First-principles data

Compound & Symmetry & System & Theory & Remark & Atomic volume [A^3/atom] & observed \\
\hline
rhombohedral MgTe & R3m, no. 160 & - & DFT (r2SCAN) & - & 34 & MgTe (P63mc): volume = 32.42 Å³/atom (diffraction) \\
hexagonal NiPd$_5$ & P$\bar{6}$2m, no. 189 & - & SevenNet-l3i5 (machine-learned potential) & - & 15 & - \\
Ga3Al2As3P2 & Cm & - & DFT (PBEsol) & - & 22 & - \\
CaAgSeCl & R-3m & +1.5% biaxial strain in the (0001) plane & MACE-MPA-0+D3(BJ) (machine-learned potential) & - & 24 & - \\
β-PbO$_2$ & P4$_2$/mnm, no. 136 & ε_[100] = +0.75%, uniaxial & DFT (PBEsol) & - & 14 & unstrained PbO2 (P42/mnm): volume = 13.88 Å³/atom (diffraction) \\
CsSrH2F & P4/mmm & at 1 GPa & DFT (r2SCAN) & - & 22 & - \\
monoclinic Mg$_3$Zn$_3$HfO$_8$ & C2/m, no. 12 & - & SevenNet-l3i5 (machine-learned potential) & - & 11 & - \\
Y2Cu3Zn & R-3m & - & r2SCAN+SOC & - & 17 & - \\
Na2B2ZrO6 & R-3m & - & DFT (PBEsol) & - & 12 & - \\
orthorhombic PtNO$_2$F$_6$ & Cmmm, no. 65 & under 6 GPa pressure & DFT (LDA) & doubtful: the run may have ended in a false, metastable or unconverged electronic or spin state & 10 & - \\
orthorhombic ordered HgS$_{0.25}$Se$_{0.5}$Te$_{0.25}$ & Pmm2, no. 25 & - & MACE-MPA-0 (machine-learned potential) & - & 32 & - \\
tetragonal AuLiCuPSe$_4$ & I$\bar{4}$, no. 82 & ε_[001] = +1.5%, uniaxial & PET-MAD-S 1.6 (machine-learned potential) & - & 22 & - \\
monoclinic GeSSe & P2$_1$/m, no. 11 & - & rVV10 & - & 22 & - \\
LuYO3 & P21/m & - & hybrid DFT (HSE06) & - & 16 & - \\
GaAl3PAs3 & Pmm2 & - & HISS & - & 22 & - \\
cubic TaFeNiAl & F$\bar{4}$3m, no. 216 & - & PET-OMat-S (machine-learned potential) & - & 13 & - \\
trigonal Sc$_3$Zn$_2$Ga & P$\bar{3}$m1, no. 164 & - & HSEsol+SOC & - & 18 & - \\
rhombohedral NaCaSeCl & R3m, no. 160 & - & DFT (LDA) & - & 24 & - \\
rhombohedral MgPSe$_3$ & R$\bar{3}$, no. 148 & - & rVV10 & - & 24 & volume = 23.91 Å³/atom (diffraction) \\
orthorhombic ordered In$_{0.8}$Ga$_{0.2}$P$_{0.2}$As$_{0.8}$ & Imm2, no. 44 & ε_[010] = -0.8%, uniaxial & DFT (r2SCAN) & - & 27 & - \\
monoclinic TiTe$_3$ & P2$_1$/m, no. 11 & - & r2SCAN+D3(BJ)-ATM & - & 27 & - \\
rhombohedral SrB$_2$SiO$_6$ & R$\bar{3}$, no. 148 & - & DFT (r2SCAN) & - & 10 & - \\
tetragonal Mn$_2$AlSi & I4mm, no. 107 & - & OFR2 & - & 13 & - \\
orthorhombic ordered Sr$_{0.25}$Ca$_{0.75}$Te$_{0.75}$S$_{0.25}$ & Amm2, no. 38 & - & DFT (PBEsol) & - & 30 & - \\
cubic ordered Ti$_{0.5}$Hf$_{0.5}$Cr$_2$ & F$\bar{4}$3m, no. 216 & - & MACE-MPA-0 (machine-learned potential) & - & 14 & - \\
rhombohedral ordered Ga$_{0.75}$Al$_{0.25}$As$_{0.5}$Sb$_{0.5}$ & R3m, no. 160 & ε_[1$\bar{1}$00] = +2%, uniaxial & DFT (PBEsol) & - & 26 & - \\
trigonal ordered NbW$_{0.5}$Mo$_{0.5}$C$_2$ & P3m1, no. 156 & - & r2SCAN+SOC & - & 11 & - \\
rhombohedral MgAlPSe & R3m, no. 160 & - & PET-OMat-S (machine-learned potential) & - & 24 & - \\
orthorhombic Ba$_2$Mn$_4$PbGe$_3$ & Amm2, no. 38 & - & DFT (r2SCAN) & doubtful: it relaxed to a cell whose proportions differ from the given one's by over 8% & 25 & - \\
monoclinic PbTi$_2$O$_5$ & C2, no. 5 & - & MACE-MPA-0 (machine-learned potential) & - & 13 & - \\
tetragonal VTa$_2$B$_2$ & P4/mbm, no. 127 & - & PET-OMAD-S (machine-learned potential) & - & 11 & - \\
hexagonal HfAl$_2$ & P6/mmm, no. 191 & - & PET-OMat-S (machine-learned potential) & - & 18 & - \\